Al2Ga4N5P (P3m1), neutral missing gallium atom (VGa) (site 2 of 4), 36-atom simulation cell, with respect to the elemental phases; r2SCAN (remark: doubtful: it includes the strain energy of another functional's geometry); formation energy: 4.87 eV
SnSi2Ge3 (P3m1), substitutional antimony impurity at the tin site (SbSn), 1/4 substitution; PET-MAD-S 1.6 (machine-learned potential); substitution energy E_sub: 0.33 eV
Ga3AsSb2 (I-4m2), neutral missing gallium atom (VGa) (next to 4 Sb), 30-atom simulation cell, with respect to the elemental phases; r2SCAN; formation energy: 2.38 eV
Fe2Te3Se (Pm); LDA; electronic density of states near the Fermi level (within about 0.4 eV): 0.354 states/eV per atom; mixing energy relative to FeTe2 and FeSe2 in the Pnnm structure: 37.20 meV per atom
Ni2IrCoSi8 (C2/m); PBE (remark: doubtful: it includes the strain energy of another functional's geometry); E_f: -0.41 eV atom⁻¹
marcasite FeTe2 (Pnnm), (010) surface, 9.2 Å film; PBEsol; work function φ: 4.76 eV
AlTiC2 (R-3m), (10-10) face, 5.3 Å thick layer; LDA; calculated VBM–CBM gap: 0.00 eV
alpha-TiNI (Pmmn); LDA; E_f: -1.63 eV atom⁻¹
Mg2SSe (C2/m), substitutional phosphorus impurity at the sulfur site (PS), -2.4% equibiaxial strain in (11-20) ∥ cubic {110}, replacing 1 in every 9; vdW-DF-cx; net μ_spin per cell: 0.910 μ_B; highest spin magnetic moment among all atomic sites: 0.434 μ_B
InGa3Se3S (P3m1), Pb substituting for In, 1 in 4; PBE+D3(BJ) (remark: doubtful: the moment doesn't fit the electron count, so bands are partly filled on this k-mesh); net μ_spin per cell: 0.667 μ_B; highest spin magnetic moment among all atomic sites: 0.132 μ_B
Ga3AlHf8 (P422); RPBE (remark: doubtful: it includes the strain energy of another functional's geometry); E_f: -0.34 eV atom⁻¹
rutile germanium dioxide (P42/mnm), (100) face, 9.0 Å thick layer; HSE06; CBM depth below vacuum: 6.10 eV
HfZr3 (Imm2); PBE; average distance from Zr to its 12 nearest neighbors: 3.200 angstrom
NiMn2O3 (P-3m1); PBE; a: 3.121 angstrom; unit-cell parameter c: 7.290 angstrom
NbTaC2 (P-3m1); r2SCAN+SOC; electronic density of states near the Fermi level (within about 0.2 eV): 0.388 states/eV per atom; avg. Fermi velocity vF: 4.756 10⁵ m/s
Hf8N5 (P-4m2); r2SCAN; electronic density of states near the Fermi level (within about 0.4 eV): 0.431 states/eV per atom
GaBa3N3, (0001) film, slab thickness of about 8 Å, indexed in the ordered cell, Ga atoms nearest the surface replaced with In; PBEsol; CBM depth below vacuum: 2.49 eV
Ti2CN (R-3m), neutral missing carbon atom (VC), 28-atom simulation cell, with respect to the elemental phases; LDA; formation energy: 0.82 eV
In3PAsSb (P3m1); PET-OMAD-S (machine-learned potential); K0: 52 GPa
tetragonal BiOBr (P4/nmm); LDA; volume per atom: 19.8 Å3/atom; vs experiment: volume 20.64 Å³/atom (diffraction)
PbGe (F-43m), substitutional bismuth impurity at the lead site (BiPb), with 12.5% bismuth; PBE; electronic density of states near the Fermi level (within about 0.4 eV): 0.239 states/eV per atom
NbTaPdS6 (Cm), sheet, 2-layer-thick film; PBE+D3(BJ); work function φ: 5.50 eV
hafnium oxide (HfO2) (Pbca), (001) face, 5.0 Å thick layer; PBEsol; valence band maximum below the vacuum level: 7.38 eV
CuPt-ordered In2AsSb (R3m), Ga substituting for In (next to 3 As and 1 Sb), 1 in 14; PBEsol; substitution energy E_sub: 0.09 eV